Simulation summary

crystal; symmetry; system; functional; remark; result; experiment
Ga4HgInSe8; P-42m; +1% biaxial strain in the (001) plane; HSE06; -; calculated band gap 0.0 eV; -
CaK2O7Ta2; I4/mmm; -; SevenNet-0 (machine-learned potential); -; "shear modulus (Hill average) 52.40 GPa; Young's modulus (Hill average) 132.7 GPa; elastic constant C11 272.9 GPa; elastic constant C12 47.66 GPa; elastic constant C13 42.32 GPa; elastic constant C33 113.4 GPa"; -
C12H16Cl2CuN4O8; P-1; -; rVV10; -; lowest optical phonon at the zone centre (negative if imaginary) 36.60 cm⁻¹; -
Hg2S3TeZn2; R3m; +1% biaxial strain in the (11-20) plane; Stillinger-Weber (force field); -; "energy relative to the unstrained cell 1.620 meV/atom; mean in-plane stress, positive in tension 1.060 GPa"; -
Ba2HP; P4/nmm; -; r²SCANh; -; volume 28 Å³ per atom; -
CaF6W; Fm-3m; -; LAK; doubtful: it includes the strain energy of another functional's geometry; formation energy -3.1 eV per atom; -
LuHI2; P63/mmc; -; rev-vdW-DF2; -; "density 7.082 g/cm³; mean distance to the nearest neighbour 2.659 Å; lattice constant a 3.896 Å; lattice constant c 15.33 Å; mean distance from the Lu site to its 3 nearest neighbours 2.249 Å"; -
ClLaNb2NiO7; P4/mmm; -; HSE06; -; calculated band gap 2.9 eV; -
ordered Rb0.5Na2.5As; Immm; -0.5% biaxial strain in the (010) plane; PBE0; -; calculated smallest direct gap 0.904 eV; -
Y2ZrO2; I4/mmm; -; PBEsol; -; "elastic constant C33 68.28 GPa; elastic constant C44 24.29 GPa; Poisson's ratio (Hill average) 0.271; longitudinal speed of sound in a polycrystal 4.649 km/s; transverse speed of sound in a polycrystal 2.607 km/s; elastic Debye temperature 312.1 K"; -
rosiaite-type NiSb2O6; P-31m; at 4.5 GPa; PBEsol; -; volume 11 Å³ per atom; -
Al4CoPtRu2; P4mm; -; SevenNet-0 (machine-learned potential); -; lowest optical phonon at the zone centre (negative if imaginary) 59.33 cm⁻¹; -
Sr4Ir4Ga2SiGe; I4mm; -; HISS+SOC; -; density of states within about 0.4 eV of the Fermi level 0.396 states/eV per atom; -
La2Rh3Cd; R-3m; on the lattice of La2Rh3Zn; r2SCAN; -; bulk modulus 148 GPa; -
Mg2O8SrV2; R3m; -; PBEsol; -; calculated smallest direct gap 3.139 eV; -
CaHf3O9Sr2; Pm; -; r²SCANh; -; calculated smallest direct gap 5.746 eV; -
Cu4W; I4/m; -; r²SCAN+rVV10; -; density of states within about 0.2 eV of the Fermi level 0.635 states/eV per atom; -
InOSi; R-3m; -; MACE-MPA-0 (machine-learned potential); -; "elastic constant C11 132.4 GPa; elastic constant C12 71.64 GPa; elastic constant C13 82.85 GPa; elastic constant C33 152.6 GPa; elastic constant C44 5.96 GPa"; -
Pb3ZnSSe3; Cm; -; PBEsol; -; mean electron effective mass 0.26 electron masses; -
MnFe4Ni3; C2; -; PET-OMat-S (machine-learned potential); -; "shear modulus (Hill average) 76.80 GPa; Young's modulus (Hill average) 159.9 GPa; Poisson's ratio (Hill average) 0.041; longitudinal speed of sound in a polycrystal 4.330 km/s; transverse speed of sound in a polycrystal 2.995 km/s; elastic Debye temperature 435.9 K"; -
ordered HfS1.5Se0.5; Fmm2; at 12 GPa; HSE06+D3(BJ); -; density of states within about 0.2 eV of the Fermi level 0.316 states/eV per atom; -
BaPdPb3; I4mm; -; LDA; -; formation energy -0.5 eV per atom; -
Mn4CuGaC2; P-6m2; -; MACE-MPA-0 (machine-learned potential); -; lowest optical phonon at the zone centre (negative if imaginary) 69.70 cm⁻¹; -
MgHg2ZnTe4; Pmm2; -3% uniaxial strain along [001]; r2SCAN; -; mean electron effective mass 0.07 electron masses; -
GaMg4Pb5; P4/mmm; -; r2SCAN; -; formation energy 0.0 eV per atom; -
Pr2HfN2S2; I4/mmm; -; TASK; -; net magnetic moment 0.6 μB per atom; -
Au2InSeS2; Cc; -; PET-OMAD-S (machine-learned potential); -; bulk modulus 33 GPa; -
Ga3B3As4Bi2; P3m1; -; r2SCAN; -; "density 6.325 g/cm³; mean distance to the nearest neighbour 2.280 Å; lattice constant a 3.664 Å; lattice constant c 21.66 Å; mean distance from the Bi site to its 4 nearest neighbours 2.846 Å"; -
AsNb9O25; P4/n; -3% uniaxial strain along [110]; r2SCAN; -; "hole mass (harmonic mean over directions) 3.838 m_e; energy relative to the unstrained cell 8.497 meV/atom; uniaxial stress, positive in tension -6.640 GPa"; -
C4H4I2ZnN2; Imma; -; optB88-vdW; -; calculated smallest direct gap 1.679 eV; -
B3N2P; Fmm2; -; BEEF-vdW; -; median energy of the optical transitions 4.529 eV; -
β-Mn-type Al2CMo3; -; -0.8% uniaxial strain along [111]; r2SCAN; -; "lattice constant a 6.851 Å; density 7.309 g/cm³; mean distance to the nearest neighbour 2.280 Å; shortest distance from Al to its first shell of neighbours 2.545 Å; mean transverse strain 0.270 %"; unstrained Al2CMo3 (P4132): a = 6.863 Å (polycrystal, X-ray Rietveld refinement)